According to HSEsol, monoclinic copper(II) fluoride has a spin magnetic moment μS on the copper atom of 0.81 Bohr magnetons. In experiments on it, the ordered moment is 0.75 μB (for Cu, at 1.9 K, by neutron diffraction, on a powder). According to DFT (PBEsol), monoclinic cupric oxide in C2/c has a spin magnetic moment μS on the copper atom of 0.00 Bohr magnetons. Measurements on CuO (C2/c) find an ordered moment of 0.65 μB (for Cu). According to RPBE, triclinic copper tungstate (remark: it relaxed far from the starting structure) has a spin magnetic moment μS on the copper atom of 0.57 Bohr magnetons. Measurements on it find an ordered moment of 0.67 μB (for Cu). At the HSE06+D3 level, perovskite KCuF3 in I4/mcm shows a spin magnetic moment μS on the copper atom of 0.81 Bohr magnetons. Experimentally, it has an ordered moment of 0.54 μB (tetragonal polytype, I4/mcm, for Cu). At the LAK level, dolerophanite (copper oxysulfate) shows a spin magnetic moment μS on the copper atom of 0.70 Bohr magnetons. In the lab, it shows an ordered moment of 0.86 μB (monoclinic dolerophanite, for Cu, 1.5 K, neutron powder diffraction). According to r²SCAN+U, Ba₂CuTeO₆ in C2/m has a spin magnetic moment μS on the copper atom of 0.69 Bohr magnetons. According to PBE+D3, BaCuB₂O₅ in C2 has a spin magnetic moment μS on the copper atom of 0.60 Bohr magnetons. According to SCAN, chalcanthite (CuSO₄·5H₂O) has a spin magnetic moment μS on the copper atom of 0.78 Bohr magnetons. At the DFT-LDA level, Ba2Cu3O4Cl2 in I4/mmm shows a spin magnetic moment μS on the copper atom of 0.34 Bohr magnetons. As measured, Ba2Cu3O4Cl2 (I4/mmm) has an ordered moment of 0.61 μB (for Cu, the larger of two copper sites' nearly equal moments, at 5 K, by neutron diffraction, on a powder). At the HSE06+D3 level, Y-211 (Y211) shows a spin magnetic moment μS on the copper atom of 0.71 Bohr magnetons. In the lab, BaY2CuO5 (Pnma) shows an ordered moment of 0.55 μB (orthorhombic Pnma, for Cu, neutron diffraction). According to PBE+D3, Cs₂CuCl₄ (cesium tetrachlorocuprate) in Pnma has a spin magnetic moment μS on the copper atom of 0.50 Bohr magnetons. At the optB86b-vdW level, Y-123 (yttrium barium copper oxide) shows a spin magnetic moment μS on the copper atom of 0.00 Bohr magnetons.